r2SCAN meta-GGA run on Na₄IrO₄ [I4/m] finished: bulk modulus B0 = 53 GPa
r2SCAN meta-GGA run on potassium metaarsenate [P2₁2₁2₁] finished: bulk modulus B0 = 23 GPa
r2SCAN+rVV10 run on Mg₂Sn₂As₃P [C2] finished: bulk modulus B0 = 57 GPa
r2SCAN meta-GGA run on molybdenum [Im3̄m] finished: bulk modulus B0 = 274 GPa [experiment: bulk modulus = 266 GPa (isothermal, piston-cylinder compression)]
r2SCAN meta-GGA run on Ta₅W₅Mo₂ [C2/m] finished: bulk modulus B0 = 260 GPa
r2SCAN+rVV10 run on In3AsSe3 [Cm] finished: bulk modulus B0 = 33 GPa
r2SCAN+rVV10 run on ordered SnSe₀.₅S₀.₅ [Pmc2₁] finished: bulk modulus B0 = 32 GPa
r2SCAN meta-GGA run on benitoite-type BaSnSi₃O₉ finished: bulk modulus B0 = 119 GPa
r2SCAN+rVV10 run on Cd4BeS5 [I-4] finished: bulk modulus B0 = 69 GPa
r2SCAN meta-GGA run on Lu2NS [P63/mmc] finished: bulk modulus B0 = 139 GPa
r2SCAN+rVV10 run on orthorhombic tin(II) sulfide [Pnma] finished: bulk modulus B0 = 33 GPa [experiment: bulk modulus = 36.6 GPa (synchrotron powder XRD under pressure)]
r2SCAN meta-GGA run on Nb₆AlC₄ [Cmcm] finished: bulk modulus B0 = 233 GPa
r2SCAN meta-GGA run on Sr7Pb3N2 [Cmmm] finished: bulk modulus B0 = 39 GPa
DFT (PBEsol) run on LaCo₂Ga₉ [P6/mmm] finished: bulk modulus B0 = 97 GPa
r2SCAN meta-GGA run on MgInGaTe₄ [I4̄] finished: bulk modulus B0 = 29 GPa
r2SCAN meta-GGA run on CoNi₆Al [Fm3̄m] finished: bulk modulus B0 = 209 GPa
r2SCAN meta-GGA run on Mg₂Sc₃CrS₈ [R3̄m] finished: bulk modulus B0 = 77 GPa
r2SCAN+U run on CaAg₂O₄ [I4₁/a] finished: bulk modulus B0 = 111 GPa
r2SCAN meta-GGA run on ThOs₄B₄ [P4₂/n] finished: bulk modulus B0 = 288 GPa
r2SCAN+rVV10 run on Ca3Bi4 [Cmcm] finished: bulk modulus B0 = 40 GPa
r2SCAN meta-GGA run on Ni₄Si [I4/m] finished: bulk modulus B0 = 238 GPa
r2SCAN meta-GGA run on Ba₂In₂Se₅ [Pbca] finished: bulk modulus B0 = 30 GPa
r2SCAN+rVV10 run on RbIn [R3̄m] finished: bulk modulus B0 = 5 GPa
r2SCAN meta-GGA run on NiAsO₃ [P3̄1m] finished: bulk modulus B0 = 103 GPa
r2SCAN meta-GGA run on Hf₂ZrGaC [Cmcm] finished: bulk modulus B0 = 151 GPa
DFT (PBEsol) run on Nb₆Mo₅Pt [Immm] finished: bulk modulus B0 = 236 GPa
r2SCAN meta-GGA run on Hg₂GeSiAs₄ [I4̄] finished: bulk modulus B0 = 64 GPa
r2SCAN meta-GGA run on Cd₂SnSiN₄ [Pmn2₁] finished: bulk modulus B0 = 157 GPa
r2SCAN+U run on K₄CuTeO₆ [P1̄] finished: bulk modulus B0 = 55 GPa
r2SCAN meta-GGA run on Co₇Pt [Fm3̄m] finished: bulk modulus B0 = 209 GPa
r2SCAN meta-GGA run on ZrGa3 [I4/mmm] finished: bulk modulus B0 = 109 GPa
r2SCAN+rVV10 run on Mg₂HgCdSe₄ [I4̄] finished: bulk modulus B0 = 52 GPa